Computed values

InSn (Pm-3m, #221) by PBE+D3 => volume 27.3 Å³/atom
PbSO3 (P21/m) by MACE-MPA-0 (machine-learned potential) => volume 15.8 Å³/atom; vs experiment: volume 14.77 Å³/atom (diffraction)
ordered In$_{0.8}$Al$_{0.2}$Sb (Cm, #8) by GGA-PBE => volume 34.8 Å³/atom
Ag1 Na1 O4 Sc2 (C2/m, monoclinic) by GGA-PBEsol => volume 12.0 Å³/atom
HfW5N6 (P-31m) by GGA-PBE => volume 10.5 Å³/atom
yttrium oxyselenide (I4/mmm, #139) by GGA-PBEsol => volume 17.2 Å³/atom
Ag$_{3}$In$_{4}$Sb (Pm, #6) by r²SCAN+rVV10 => volume 23.3 Å³/atom
YNiSi$_{3}$ (Cmmm, #65) by PET-OMat-S (machine-learned potential) => volume 16.4 Å³/atom; vs experiment: YNiSi3 (Amm2): volume 16.59 Å³/atom (diffraction)
RuCoAl$_{2}$ (P4/mmm, #123) by GGA-PBEsol => volume 12.3 Å³/atom
zinc-blende ZnSe (F-43m, #216) by GGA-PBE => volume 23.6 Å³/atom; vs experiment: volume 22.55 Å³/atom (diffraction)
cubic sodium tungstate by optB88-vdW => volume 13.7 Å³/atom; vs experiment: volume 13.59 Å³/atom (298 K, diffraction)
HfTaCN (R3m, #160) by GGA-PBEsol => volume 11.2 Å³/atom
zinc-blende GaSb (F-43m) by LDA => volume 27.6 Å³/atom
ScAlN2 (P-4m2) by GGA-PBEsol => volume 12.3 Å³/atom
HfZrTi$_{2}$Si$_{8}$ (Cm, #8) by r²SCAN => volume 15.4 Å³/atom
CSi$_{3}$O$_{8}$ (P-4, #81) by SevenNet-0 (machine-learned potential) => volume 12.8 Å³/atom
BaCd (Pm-3m, #221) by LAK => volume 41.3 Å³/atom
NaLaZr$_{2}$O$_{6}$ (Imm2, #44) by MACE-MPA-0 (machine-learned potential) => volume 13.9 Å³/atom
B2 cesium iodide by PBEsol+D3 => volume 45.3 Å³/atom; vs experiment: volume 47.62 Å³/atom (diffraction)
B2 YAu (Pm-3m, #221) by r²SCAN => volume 23.1 Å³/atom; vs experiment: volume 22.54 Å³/atom (diffraction)
Sr$_{2}$AgO$_{4}$ (I4/mmm, #139) by vdW-DF => volume 15.9 Å³/atom
CoNi$_{2}$Si$_{6}$ (P-3m1, #164) by PET-OMat-S (machine-learned potential) => volume 13.1 Å³/atom
Al3SbAs2 (Cmc21) by GGA-PBE => volume 25.6 Å³/atom
Ge$_{2}$Sb$_{2}$SeTe$_{4}$ (Cm, #8) by GGA-PBE => volume 31.4 Å³/atom
hcp cadmium by PBE+D3 => volume 22.2 Å³/atom; vs experiment: volume 21.59 Å³/atom (diffraction)
AuGe2 (Fm-3m) by LDA => volume 19.7 Å³/atom
clinopyroxene magnesium metagermanate (C2/c, #15) by GGA-PBE => volume 11.3 Å³/atom; vs experiment: volume 10.88 Å³/atom (293 K, diffraction)
YSc2Al3N6 (P2/m) by PET-MAD-S 1.6+D3(BJ) (machine-learned potential) => volume 10.8 Å³/atom
Ga2PAs (Pmc21) by GGA-PBE => volume 22.2 Å³/atom
TaW$_{3}$Si$_{3}$Ge (Pmm2, #25) by GGA-PBE => volume 15.4 Å³/atom
BaCu$_{2}$O$_{2}$ (I4$_{1}$/amd, #141) by r²SCAN => volume 16.5 Å³/atom; vs experiment: volume 16.48 Å³/atom (diffraction)
Na$_{2}$TaNbO$_{6}$ (R3, #146) by GGA-PBE => volume 12.3 Å³/atom